Computed values

1. Zn2SSe (P3m1), P3m1 order with 12% unlike pairs: DFT (LDA) (remark: doubtful: it includes the strain energy of another functional's geometry) total energy with respect to the P3m1 configuration with 38% unlike-atom pairs -0.380 meV atom⁻¹
2. tetragonal Zn4ZrP2Bi2 (P4/mmm): MACE-MPA-0 (machine-learned potential) lowest zone-center optical phonon frequency (negative if imaginary) 22.70 cm^-1
3. alpha-LiAlO2 (R-3m), +2% biaxial strain in the (0001) plane: DFT-PBE strain perpendicular to the (0001) plane -0.440 %
4. trigonal SnO2 (P3_121): MACE-MPA-0+D3(BJ) (machine-learned potential) formation enthalpy -1.53 eV atom⁻¹ [experiment: SnO2 (tetragonal, P42/mnm): formation enthalpy -580.7 kJ/mol (298 K)]
5. hexagonal HfVN2 (P-6m2): DFT (LDA) cell volume per atom 9.7 Å³/atom
6. Ga3Al3P4As2 (Pmm2), +1% uniaxial strain along [010]: DFT-PBE strain energy per atom 0.745 meV atom⁻¹, tension-positive uniaxial stress 1.201 GPa
7. cubic spinel CuRh2O4, +1.5% strain along [110], no Poisson relaxation: DFT-PBEsol (remark: doubtful) mean density of states in a window of roughly ±0.4 eV centred on EF 0.645 states/eV per atom, spin polarisation near the Fermi level -28.29 %, tension-positive uniaxial stress 3.516 GPa
8. Zr2SnGeO8 (Cmm2): DFT-PBEsol (remark: doubtful) formation enthalpy -2.57 eV atom⁻¹
9. 8H-SiC, -1.5% (10-10) biaxial strain: GFN1-xTB (tight binding) calculated minimum direct band gap 2.808 eV [experiment: unstrained SiC (3C, F-43m): smallest direct gap 6.0 eV (298 K)]
10. trigonal Pb3SSe2 (P-3m1): DFT-PBE bulk modulus B0 49 GPa
11. CuAu-I-type MnPd: DFT-PBE cell volume per atom 14.8 Å³/atom [experiment: volume 14.84 Å³/atom (diffraction)]
12. CdCl2-type NiCl2, (0001) in-plane biaxial strain of +2%, no out-of-plane cell relaxation: rev-vdW-DF2 average nearest-neighbor distance 2.404 Å, minimum first-shell distance around Ni 2.404 Å, largest Ni–ligand distance in the first coordination shell 2.404 Å